[RPBE] Ag7MgZn4 (P-1), (-121) slab (remark: on (−121), next to Ag, Mg and Zn): RPBE energy of O2 fragments coadsorbed on neighboring sites = -3.17 eV
[r²SCAN+rVV10] C2TaU (I41/amd): net magnetic moment μ = 0.00 μB/atom
[DFT-r2SCAN] SbTi6Zn (P-6m2), (10-10) slab: surface energy γ = 1.55 J/m^2
[DFT-r2SCAN] NbO12P3Sn (R3c), (11-23) slab (remark: may be polar): surface energy γ = 1.35 J/m^2
[DFT-r2SCAN] B2MgO6Sr2 (C2/m): theoretical density = 4.24 g/cc, ΔE vs. competing phases = -26 meV per atom, cohesive energy = 6.19 eV/atom
[DFT-r2SCAN] Hf4N (C2/m): elastic shear modulus = 91 GPa, Young's modulus (Y) = 225 GPa
[the study of a defect (r²SCAN, against HSE06's band edges)] Ge3Si13 (P1), Rh_Ge: defect formation energy (DFE) with EF at the center of the band gap, under defect-favoring growth conditions = 2.15 eV
[DFT-r2SCAN] Ga8O28Si7Sn (P1): V/N = 11.2 Å³/atom
[DFT-r2SCAN] MnSi2Ti (Pbam): site magnetic moment (max.) = 1.83 μ_B, saturation magnetization = 0.00 T, abs(P(EF)) = 0.00 %, energy of the lowest non-ferromagnetic order relative to the ferromagnetic state = -21 meV per magnetic atom
[DFT-r2SCAN] AlCNb3 (Cmcm), P_i (remark: with one C atom pushed out of its site): lattice volume expansion due to a single phosphorus interstitial = 17.3 Å3
[DFT-r2SCAN] AgS2 (Pa-3): elastic shear modulus = 21 GPa, Young's modulus (Y) = 57 GPa
[r²SCAN+rVV10] GaSSe4Y6 (C2/m): net magnetic moment μ = 0.00 μB/atom
[DFT-r2SCAN] CsI3Sn (Pnma): V/N = 45.5 Å³/atom; vs observed: volume = 43.59 Å³/atom (300 K, diffraction)
[G0W0 with spin-orbit coupling] Bi2Pb5Se8 (P-3m1): calculated band gap Eg = 0.46 eV
[a search for surface states (r²SCAN)] Sr5Ge2N6 (C2/c): calculated energy depth to which empty surface states extend into the bandgap = 0.33 eV, calculated extension of filled surface states into the gap from the valence band edge = 0.00 eV, calculated energy range of the band gap covered by surface states = 0.33 eV
[r²SCAN+rVV10, harmonic] cubic LaO3Ti (Pm-3m): r2SCAN frequency of the lowest optical mode at Γ (negative values denote imaginary frequencies) = 89 1/cm, highest optical phonon frequency at the Gamma point calculated with r2SCAN without LO/TO splitting = 639 1/cm, lowest wavenumber of the cell-doubling phonons calculated with r2SCAN (negative if imaginary) = -146 1/cm, r2SCAN most negative phonon frequency (0 if no imaginary modes) = -146 1/cm, maximum phonon frequency (r2SCAN) = 760 1/cm; vs observed: LaO3Ti (Pnma): highest zone-centre phonon = 655 cm⁻¹ (300 K, polarized micro-Raman)